Simulation summary

Q: What does RPBE+U give for CoO (P42/mmc) (remark: doubtful)?
A: The cell volume per atom is 12.3 A^3/atom.
In experiments on CoO (Fm-3m), the volume is 9.68 Å³/atom (diffraction).

Task: estimate the DFT (PBE) result for Ge3SSe2 (Immm, orthorhombic).
Answer: softest optical mode frequency at q = 0 (negative if unstable) -121.1 cm-1

Task: estimate the DFT (PBE) result for TiAl (R-3m).
Answer: cell volume per atom 16.8 A^3/atom

Task: estimate the PBE0+D3(BJ)-ATM result for Zr4TiO10 (Immm).
Answer: calculated Eg 4.17 eV
Experimentally, Zr0.8Ti0.2O2 (alloy, tetragonal, P42/nmc) has a band gap of 3.68 eV (film, photocurrent spectroscopy).

Q: What does r2SCAN meta-GGA give for Ta2VC3 (Immm, orthorhombic)?
A: The cell volume per atom is 10.5 A^3/atom.

Q: What does DFT (PBEsol) give for CoNiB (Fmmm) (-3.6% biaxial strain in the (100) plane, other dimensions held)?
A: The net magnetic moment μ is 0.12 μ_B/atom.

Q: What does r2SCAN meta-GGA give for Ga2AlSb3 (I-4m2, tetragonal)?
A: The direction-averaged hole mass mh (harmonic mean) is 0.109 m_e, the VRH shear modulus G is 33.91 GPa, the Hill-averaged Young's modulus is 84.16 GPa, the stiffness matrix element C11 is 105.1 GPa and the stiffness matrix element C12 is 19.24 GPa.

Task: estimate the MACE-MPA-0 (machine-learned potential) result for CoNiSnS4 (Cm).
Answer: VRH shear modulus G 22.41 GPa and Hill-averaged Young's modulus 60.32 GPa

Task: estimate the r2SCAN meta-GGA result for delta-NbN.
Answer: cell volume per atom 10.7 A^3/atom
As measured, it has a volume of 10.57 Å³/atom (diffraction).

Task: estimate the DFT (PBE) result for a 2D sheet of ScSbSeTe2 (remark: doubtful).
Answer: VBM depth below vacuum 5.79 eV

Q: What does DFT (PBEsol) give for ZrNb2N3 (P-3m1, trigonal) (at 6 GPa)?
A: The cell volume per atom is 10.7 A^3/atom.

Task: estimate the SevenNet-l3i5 (machine-learned potential) result for Ca2TiVO6 (P4/mmm, tetragonal).
Answer: VRH shear modulus G 70.88 GPa, Hill-averaged Young's modulus 187.0 GPa, stiffness matrix element C11 251.4 GPa, stiffness matrix element C12 150.9 GPa, stiffness matrix element C13 119.9 GPa and stiffness matrix element C33 264.4 GPa